Computed values

At the HSE06@PBE level, Al1 F4 K1(100) surface (I-4m2) (7.3 Å slab) shows an ionisation energy of 10.93 eV. According to DFT (PBEsol), a (110) film of YScN2 (about 10 Å thick ({100} on the underlying cubic axes), with Ga for the outermost Y) has an ionisation energy of 4.80 eV. According to revPBE+D3(BJ), BaCa2PbO (P4/mmm) has an isotropic shear modulus μ (Hill approximation) of 33.42 GPa, a Young's modulus (Voigt–Reuss–Hill average) of 80.53 GPa and a maximum zone-centre vibrational frequency of the computational cell of 295.2 cm^-1. At the DFT-LDA level, Cr1 P1(11-20) surface (P63/mmc) (7.6 Å slab) (remark: doubtful) shows a surface energy of 2.34 J/m^2. According to DFT (PBE), the (010) surface of Fe5Ni (Cmmm) (7.8 Å film) has a density of states within about 0.2 eV of the Fermi energy of 0.966 states/eV per atom, a spin polarization P close to the Fermi level of -27.31 % and a max. atomic spin moment m_s of 2.844 Bohr magnetons. At the DFT-LDA level, Si2 Ti1 Zr1(010) surface (P21/m) (3.7 Å slab) (remark: doubtful: it includes the strain energy of another functional's geometry) shows a surface energy of 2.22 J/m^2. At the DFT (PBEsol) level, a neutral Te vacancy (site 4 of 6) in a sheet of ScBiSb2Te6 (20-atom cell) (remark: doubtful) shows an electron affinity (EA) of 4.58 eV. According to PBE+D3(BJ), a neutral tellurium-on-antimony antisite (Te_{Sb}) (next to 6 Te) in Sb2 Se1 Te2 (R3m) (35 atoms per supercell) has an avg. 1NN radial relaxation around the defect (+ outward, − inward) of 0.033 angstrom and a maximum change in position of a host atom of 0.063 angstrom. According to DFT (PBEsol), lead at the gallium position (Pb_{Ga}) in theta-CuGa2 (P4/mmm) (1 in every 16 substituted) has a density of states within about 0.4 eV of the Fermi energy of 0.279 states/eV per atom. At the r2SCAN meta-GGA level, Ge2 Sb1 Sc1 Te5(010) surface (Cm) (5.9 Å slab) shows an ionisation energy of 4.71 eV. According to r2SCAN meta-GGA, Cd2 Mg1 S3 (Pmn21) has a V/N of 24.4 A^3/atom. According to r2SCAN meta-GGA, C substituting for P in rock-salt InP (Fm-3m) (1 in 16) has a density of states within about 0.4 eV of the Fermi energy of 0.361 states/eV per atom. At the DFT-LDA level, the (100) face of TiO2(B) (11.6 Å slab) shows an ionisation energy of 7.83 eV. Experimentally, TiO2 (phase not stated) has an ionisation energy of 7.3 eV. At the RPBE level, Nb1 Ta1(110) surface (Pm-3m) (13.9 Å slab) shows a density of states within about 0.2 eV of the Fermi energy of 1.305 states/eV per atom. According to DFT (PBEsol), α-Zr(11-20) surface (9.6 Å slab) has a surface energy of 1.84 J/m^2. As measured, Zr (α (hcp), P63/mmc) has a mean surface energy of 1.9 J/m². According to DFT-LDA, Al1 As6 B3 In2 (Cm) has a V/N of 18.8 A^3/atom. According to DFT (PBEsol), Ir1 O4 W1(010) surface (Cmmm) (6.7 Å slab) has a density of states within about 0.2 eV of the Fermi energy of 0.812 states/eV per atom. According to DFT (PBE), Se substituting for As (site 1 of 2) in Ga2NAs (P3m1) (1 in 8) has a lattice constant a of 3.665 angstrom, a unit cell dimension c of 12.10 angstrom and an average nearest-neighbor distance at the 4-coordinate dopant site of 2.496 angstrom. At the optB86b-vdW level, a neutral calcium self-interstitial (Ca_{i}) in As1 Ca6 N2 Sb1 (Fm-3m) (30 atoms per supercell) (remark: doubtful: the moment doesn't fit the electron count, so bands are partly filled on this k-mesh) shows a total spin magnetic moment of the cell of 0.667 Bohr magnetons and a max. atomic spin moment m_s of 0.115 Bohr magnetons. According to rev-vdW-DF2, As2 In3 P1 (I-4m2) has a calculated E_gap of 0.00 eV. Experimentally, As2 In3 P1 (alloy, F-43m) has a band gap of 0.7 eV (0 K, transmission edge and photoluminescence). According to DFT (PBE), Al2 In1 N3(10-10) surface (P-3m1) (5.2 Å slab) has a work function of 3.82 eV. At the PET-OMat-S (machine-learned potential) level, alpha-ZrSi(010) surface (Pnma) (5.7 Å slab) shows a surface energy of 1.77 J/m^2. At the PBEsol+D3(BJ) level, Ge1 O4 Sn1 (Pmn21) (remark: doubtful: it includes the strain energy of another functional's geometry) shows a formation enthalpy of -1.78 eV atom⁻¹. According to PBEsol+D3(BJ), the (11-20) surface of Zn2AsBr (R3m) (4.1 Å film) has an ionisation energy of 5.63 eV. According to r2SCAN meta-GGA, Cd2 S2 Se1 Zn1(100) surface (I-4m2) (6.1 Å slab) has a surface energy of 0.46 J/m^2. At the DFT (PBEsol) level, Al2 As1 Sb1(11-20) surface (R3m) (6.3 Å slab) (remark: doubtful: it includes the strain energy of another functional's geometry) shows a surface energy of 0.70 J/m^2. At the HSE06 hybrid DFT level, Pr1 Sb1 Te1 (P4/nmm) shows a calculated E_gap of 0.00 eV. According to MEAM (force field), Rh(110) surface (8.0 Å slab) has a surface energy of 2.92 J/m^2. At the DFT (PBE) level, the (11-20) surface of YAuGe (P63mc) (6.7 Å film) shows a density of states within about 0.2 eV of the Fermi energy of 0.634 states/eV per atom. At the DFT (PBE) level, O3 Pb2(010) surface (P21/c) (8.6 Å slab) shows a mean nearest-neighbor separation of 2.171 angstrom, a z_max − z_min of the slab's atomic positions of 7.661 angstrom and a minimum distance between any two atoms of 2.064 angstrom. According to r2SCAN meta-GGA, As1 O6 Pb1 Sb1(11-20) surface (P312) (10.4 Å slab) has an electron affinity (EA) of 4.36 eV. According to DFT (PBE), Cd1 Ge1 N2(11-20) surface (R3m) (5.0 Å slab) has an electron affinity (EA) of 4.89 eV.